DFT results

When AuInSb in P3m1 is calculated with DFT-r2SCAN, the a is 4.254 Å, the lattice parameter c is 4.746 Å, the crystallographic density D_x is 9.679 g/cm3 and the mean nearest-neighbour (NN) spacing is 2.804 Å.
We ran PET-OMAD-S (machine-learned potential) on Ta2ZrTiN4 in P3m1 (remark: without LO-TO splitting) and found that its highest Γ-point phonon frequency is 680 1/cm.
We ran DFT-r2SCAN on PtGaF₆ in C2/m, no. 12 (remark: doubtful: it includes the strain energy of another functional's geometry) and found that its formation energy per atom is -1.97 eV per atom.
We ran DFT-HSE06 on Ti₂Pt₂GeSi in R3m, no. 160 ((0001) in-plane biaxial strain of -3%) and found that its theoretical direct band gap is 2.115 eV.
We ran DFT-HSE06 on PtCu₃ in Pm3̄m, no. 221 (+1% [110] uniaxial strain) and found that its density of states N(E) averaged over approximately E_F ± 0.2 eV is 0.283 states/eV per atom, its average Fermi velocity is 8.391 10⁵ m/s, its strain energy is 0.632 meV/atom and its uniaxial stress (tension positive) is 1.380 GPa.
As measured, SiP (Cmc21) at ambient pressure has a volume of 20.64 Å³/atom (293 K, diffraction). We ran rev-vdW-DF2 on SiP in R3̄m, no. 166 (1.5 GPa) and found that its atomic volume is 19.7 Å³ per atom.
When HgZn4SSe4 in I-4m2 is calculated with Stillinger-Weber (force field) (remark: without LO-TO splitting), the highest Γ-point phonon frequency is 428 1/cm.
We ran rVV10 on YHBrI in P63mc (-1% uniaxial strain along [0001]) and found that its frequency of the lowest Γ-point optical mode (negative values denote imaginary frequencies) is 20.32 1/cm.
When Cd₂Zn₃S₂Se₃ in Imm2, no. 44 ((001) in-plane biaxial strain of +1.5%) is calculated with DFT-r2SCAN, the a is 4.091 Å, the lattice parameter b is 4.109 Å, the lattice parameter c is 28.43 Å, the crystallographic density D_x is 5.016 g/cm3, the mean nearest-neighbour (NN) spacing is 2.473 Å and the d_min(Se–first shell) is 2.466 Å.
When ScRuCoP₂ in I4̄m2, no. 119 is calculated with r²SCAN+rVV10, the atomic volume is 13.6 Å³ per atom.
When HgBeC₄N₄S₄ in I4̄, no. 82 is calculated with r²SCAN+SOC, the formation energy per atom is -0.09 eV per atom.
We ran DFT-PBEsol on Hf₆Mo₂WPd₃ in Cmmm, no. 65 (remark: doubtful: it relaxed to a cell whose proportions differ from the given one's by over 8%) and found that its density of states N(E) averaged over approximately E_F ± 0.4 eV is 0.678 states/eV per atom, its Hill-averaged shear modulus G_H is 64.15 GPa, its Young's modulus (Voigt–Reuss–Hill average) is 171.1 GPa, its maximum zone-centre vibrational frequency of the computational cell is 206.4 1/cm, its mixing energy relative to Hf₂MoPd and Hf₂WPd in the P4/mmm structure is 0.609 meV/atom and its Poisson's ratio (Hill) is 0.334.
We ran DFT-HSE06 on Mg₂AuGaSe₄ in I4̄2m, no. 121 (6 GPa) and found that its theoretical energy gap is 2.20 eV.
When La3RuZn2 in P4/mmm is calculated with HISS, the atomic volume is 25.7 Å³ per atom.
Experimentally, SiC (P63mc) has a thermal conductivity of 490 W/(m K) (6H, 298 K), a thermal conductivity of 4.9 W/(cm K) (6H, single crystal, in the basal plane, 300 K, n-type, N impurity 1e17 per cm3, longitudinal heat flow) and a thermal conductivity of 273 W/(m K) (6H, single crystal, along c, 300 K, semi-insulating). We ran DFT-PBEsol on moissanite-6H (SiC) and found that its frequency of the lowest Γ-point optical mode (negative values denote imaginary frequencies) is 139.7 1/cm, its direction-averaged lattice contribution to the thermal conductivity at room temperature is 352.8 W m⁻¹ K⁻¹, its lattice thermal conductivity perpendicular to the c axis at room temperature is 399.5 W m⁻¹ K⁻¹, its c-axis κ_lat at room temperature is 259.4 W m⁻¹ K⁻¹ and its orientation-averaged phonon thermal conductivity at room temperature for isotopically pure material is 398.1 W m⁻¹ K⁻¹.
When Nb₅W₂ in R3̄m, no. 166 is calculated with HISS, the density of states N(E) averaged over approximately E_F ± 0.2 eV is 0.803 states/eV per atom.